Q: What does PBE give for the point defect V_C^0 in C1 Hf2 N2 Ti1 in P3m1 (simulation box of 24 atoms)?
A: The mean outward shift of the defect site's first shell of neighbours is 0.083 Å and the largest shift of a host atom is 0.121 Å.

Task: estimate the PBEsol result for a neutral Mg vacancy in MgSiN2 in P3m1 (36-atom cell).
Answer: net spin moment of the cell 2 μB and largest spin moment on one atom 0.384 μB

Q: What does rigid-ion Morse (force field) give for GeSnO4 in P21/c?
A: The volume is 10.6 Å³ per atom.

Task: estimate the PBE result for Ga1 In2 Sn3 in I-4m2.
Answer: energy of formation 0.08 eV per atom

Q: What does PET-OMat-S (machine-learned potential) give for Au1 Co2 Ni1 Sn4 in P2/m?
A: The shear modulus (Hill average) is 38.01 GPa, the Young's modulus (Hill average) is 101.6 GPa, the highest zone-centre vibration of the computed cell is 241.3 cm⁻¹, the energy of mixing from AuNi3Sn4 and AuCo3Sn4 in the P2/m structure is 2.827 meV/atom, the Poisson's ratio (Hill average) is 0.337 and the longitudinal speed of sound in a polycrystal is 4.044 km/s.

Q: What does HSE06@PBE give for a slab cut parallel to the (11-20) plane of ordered Ba0.5Sr0.5O (parent-cubic {110} orientation, thickness of about 8 Å, with replacement of the outermost barium by lead)?
A: The calculated smallest direct gap is 4.120 eV.

Q: What does PBE give for the (110) face of zircon-type bismuth vanadate (film thickness 10.5 Å)?
A: The electron affinity is 5.14 eV.

Q: What does rev-vdW-DF2 give for the point defect Cl_S (next to 3 Ge and 3 Sc) in Ge2 S5 Sc2 in P-3m1 (substituted fraction x = 1/20) (remark: doubtful: the moment doesn't fit the electron count, so bands are partly filled on this k-mesh)?
A: The net spin moment of the cell is 0.556 μB and the largest spin moment on one atom is 0.037 μB.

Q: What does LDA (VWN) give for an isolated sheet of tantalum disulfide (TaS2) in R-3m (N = 2 layers)?
A: The density of states at the Fermi level is 0.492 states/eV per atom.

Experimentally, LiNbO3 (R3c) has a volume of 10.55 Å³/atom (diffraction).
Q: What does PET-OMAD-S+D3(BJ) (machine-learned potential) give for ferroelectric lithium niobate in R3c?
A: The volume is 10.2 Å³ per atom.

Task: estimate the PBEsol result for the point defect C_B in dinickel boride (Ni2B) in I4/mcm (substituted fraction x = 1/8).
Answer: substitution energy 2.21 eV

Task: estimate the LDA result for Pb substituting for Al in Ga3AlN4 in P-43m (1 in 4).
Answer: net spin moment of the cell 0.902 μB and largest spin moment on one atom 0.112 μB

Q: What does PET-OMAD-S (machine-learned potential) give for Ge1 Pb1 Sn2 in P3m1?
A: The volume is 33.2 Å³ per atom.

Task: estimate the PBEsol result for the point defect V_Si^0 in Ge1 O6 Si2 in C2 (simulation box of 36 atoms).
Answer: largest spin moment on one atom 0.775 μB

As measured, InN (P63mc) has an electron affinity of 5.8 eV (approximate).
Q: What does revTPSS give for the (110) face of cubic indium nitride (film thickness 10.6 Å)?
A: The electron affinity is 4.74 eV.

When Ag (Fm-3m) is measured, the mean surface energy is 1.13 J/m² (solid-vapor interface).
Q: What does revPBE give for the (111) face of fcc silver (film thickness 4.8 Å) (remark: doubtful: it includes the strain energy of another functional's geometry)?
A: The surface energy is 0.61 J/m².